Simulation summary

- Ti4O7 (space group P-1): PBE+D3 total magnetic moment per atom 0.07 μ_B/atom
- GdCd4O(BO3)3 (space group Cm): r²SCANh theoretical energy band gap 3.51 eV
- CuSe3Br (space group Pmna): DFT-LDA E_form -0.11 eV/atom
- HfRh (space group Pm-3m, #221): hybrid DFT (HSE06) V/N 17.3 Å^3/atom [experiment: volume 16.80 Å³/atom (diffraction)]
- fergusonite LaNbO4 (space group C2/c): PBE0 (remark: of the electrons alone, at long wavelengths) index of refraction (n) 2.03, birefringence 0.0846 [experiment: refractive index 2.087 (at 589 nm, least principal value)]
- lead tetraborate (space group Pmn2_1, #31): B3LYP theoretical Eg (direct) 6.63 eV
- lithium thiogallate (space group Pna2_1, #33): rev-vdW-DF2 V/N 20.1 Å^3/atom [experiment: volume 20.01 Å³/atom (diffraction)]
- hexagonal close-packed rhenium: r²SCAN0 lattice constant a 2.739 Å, cell length c 4.436 Å [experiment: a = 2.761, c = 4.458 Å (hcp, 293 K)]